We ran PBEsol on monoclinic PbHg2S3 (space group Cc) (constrained to the CdHg2S3 lattice) (remark: doubtful: a control may not isolate what it is meant to, or may not be quite as described; without LO-TO splitting) and found that its top optical phonon is 351 cm-1.

We ran SCAN on tetragonal nickel monosilicide (space group P4/nmm) and found that its computed band gap is 0.0 eV. When NiSi (Pnma) is measured, the band gap is 0 eV (a metal, no gap).